Calculated properties

According to optB88-vdW, Cs2LiInCl6 (Fm-3m) has a volume of 27.6 Å³/atom. In experiments on Cs2LiInCl6 (R-3m), the volume is 28.02 Å³/atom (diffraction). At the optB88-vdW level, blue gold (AuIn2) (under uniaxial strain of +0.75% in the [110] direction) shows a density of states within about 0.2 eV of the Fermi level of 0.350 states/eV per atom, a mean Fermi velocity of 11.94 10⁵ m/s, an energy relative to the unstrained cell of 0.212 meV/atom and a uniaxial stress, positive in tension of 0.359 GPa. At the GGA-PBEsol level, Hg4SSeTe2 (I-42m) (+2.4% uniaxial strain along [110]) shows a lowest optical phonon at the zone centre (negative if imaginary) of 17.45 cm⁻¹. At the HSE06 hybrid DFT level, Pd2InGa (P4/mmm) shows an elastic Debye temperature of 260.2 K. According to MACE-MPA-0 (machine-learned potential), CaCd3 (Pm-3m) has a volume of 25.3 Å³/atom. According to HSE06 hybrid DFT, Al4AsS3 (I4/mmm) (+2.4% uniaxial strain along [001]) has a volume of 17.4 Å³/atom. At the PET-OMat-S (machine-learned potential) level, FeCo3Pt2 (P2/m) shows a lowest optical phonon at the zone centre (negative if imaginary) of 70.42 cm⁻¹. According to r2SCAN0+SOC, Hf3TiN4Br4 (Pm) has a theoretical band gap of 3.13 eV. At the HSE06 hybrid DFT level, Au2Al2SSe3 (C2) (remark: without LO-TO splitting) shows a highest zone-center phonon of 394 cm-1. According to r2SCAN meta-GGA, Ba3CaBiTe2Br (Immm) has a volume of 41.1 Å³/atom. According to rVV10, B19 VPt (under uniaxial strain of +3% in the [001] direction) has a density of states within about 0.2 eV of the Fermi level of 1.114 states/eV per atom, a mean Fermi velocity of 2.916 10⁵ m/s, an energy relative to the unstrained cell of 11.04 meV/atom and a uniaxial stress, positive in tension of 8.188 GPa. At the HSE06 hybrid DFT level, RbTaF6 (Fm-3m) (+2% uniaxial strain along [001]) shows a theoretical smallest direct gap of 8.786 eV. According to GGA-PBEsol, Ti3RuZnCd (I4/mmm) has a longitudinal speed of sound in a polycrystal of 5.410 km/s, a transverse speed of sound in a polycrystal of 2.778 km/s and an elastic Debye temperature of 369.7 K. According to r2SCAN meta-GGA, Cu2NiSiO4 (P2/m) (+0.8% uniaxial strain along [001]) (remark: without LO-TO splitting) has a highest zone-center phonon of 787 cm-1. According to GGA-PBEsol, AgCuF6 (R-3) (+2.4% biaxial strain in the (11-20) plane) has a magnetic moment of 0.00 μB/atom. At the HSE06 hybrid DFT level, Ag2HgSnS3Te (Cm) shows a theoretical smallest direct gap of 0.674 eV. At the GGA-PBEsol level, BaOsRuO6 (P312) (remark: doubtful) shows an elastic Debye temperature of 306.7 K. According to HSE06 hybrid DFT, Ca3Mg3Ge2O2 (Fmm2) has a theoretical band gap of 0.00 eV. At the PET-OMat-S (machine-learned potential) level, CaPdAuGa2 (I-4m2) shows a bulk modulus of 65 GPa. According to r2SCAN+SOC, Ti3Mo3IrCu (R3) has a volume of 15.1 Å³/atom. According to HSE06 hybrid DFT, CoPt2Ni (C2/m) has a magnetic moment of 0.84 μB/atom. At the HSE06 hybrid DFT level, Hf2TiN3 (Immm) shows a theoretical band gap of 0.00 eV. According to PET-OMat-S (machine-learned potential), Cu2CrGaO4 (C2/m) has a shear modulus (Hill average) of 49.05 GPa, a Young's modulus (Hill average) of 132.3 GPa, a Poisson's ratio (Hill average) of 0.349, a longitudinal speed of sound in a polycrystal of 6.096 km/s, a transverse speed of sound in a polycrystal of 2.938 km/s and an elastic Debye temperature of 436.6 K. At the r2SCAN meta-GGA level, ZrMnCoGe (F-43m) ((001) biaxial strain, ε = +3%) (remark: without LO-TO splitting) shows a highest zone-center phonon of 261 cm-1.